Simulation summary

Task: estimate the MACE-MPA-0 (machine-learned potential) result for TiTaNbCo9 (P4mm) (+3% biaxial strain in the (110) plane).
Answer: volume 12.5 Å³ per atom

Q: What does DFT (PBEsol) give for Eu2STe (P4/mmm)?
A: The net moment is 3.48 μB per atom.

Measurements on unstrained Sr4P2O (I4/mmm) find a = 4.794 Å.
Task: estimate the DFT (PBE) result for anti-K2NiF4-type Sr4P2O (+1.5% biaxial strain in the (001) plane).
Answer: lattice constant a 4.897 Å, lattice constant c 15.91 Å, density 3.729 g/cm³, mean distance to the nearest neighbour 2.710 Å, shortest distance from P to its first shell of neighbours 3.018 Å and longest distance from P to its first shell of neighbours 3.524 Å

Task: estimate the PBE+D3(BJ) result for SbTaP2Cl2 (P-6m2) (on the lattice of SbTaAs2Cl2).
Answer: mean distance to the nearest neighbour 2.686 Å and mean distance from the P site to its 3 nearest neighbours 2.520 Å

Task: estimate the r2SCAN meta-GGA result for CdAs2 (I4122) (+2% biaxial strain in the (001) plane, other dimensions held).
Answer: mean distance to the nearest neighbour 2.554 Å, shortest distance from As to its first shell of neighbours 2.450 Å and longest distance from As to its first shell of neighbours 2.762 Å

Q: What does DFT (PBEsol) give for rutile WO2 (+2.4% biaxial strain in the (001) plane) (remark: doubtful)?
A: The density of states within about 0.2 eV of the Fermi level is 0.230 states/eV per atom and the energy relative to the unstrained cell is 26.33 meV/atom.

Task: estimate the HSE06 hybrid DFT result for TiSi3O8 (Cmmm).
Answer: calculated smallest direct gap 3.567 eV

Task: estimate the DFT (PBEsol) result for GaTaP (P-62m) (+1% uniaxial strain along [0001]).
Answer: volume 15.4 Å³ per atom

Q: What does DFT (PBE) give for ordered Sc0.75In0.25N (Pm-3m) (-2.4% biaxial strain in the (001) plane) (remark: doubtful: the gap is so narrow that the bands may be inverted)?
A: The mean electron mass is 0.31 electron masses.

Task: estimate the GFN1-xTB (tight binding) result for ordered CuCl0.75Br0.25 (P3m1).
Answer: volume 21.7 Å³ per atom

Q: What does DFT (PBEsol) give for ordered W0.5Mo0.5 (Cmme) (at 3 GPa)?
A: The density of states within about 0.2 eV of the Fermi level is 0.548 states/eV per atom and the mean Fermi velocity is 7.439 10⁵ m/s.

Task: estimate the DFT (PBEsol) result for Ir3WO8 (R-3).
Answer: lattice constant a 6.933 Å, lattice constant c 8.490 Å, density 12.52 g/cm³ and mean distance to the nearest neighbour 1.984 Å